DFT results

According to r2SCAN, Bi3 Sc4 Te1 in Cmmm has a volume per atom of 26.7 Å³/atom.
In the lab, VPt3 (I4/mmm) shows a volume of 14.58 Å³/atom (diffraction). At the r2SCAN level, D022 VPt3 shows a volume per atom of 14.8 Å³/atom.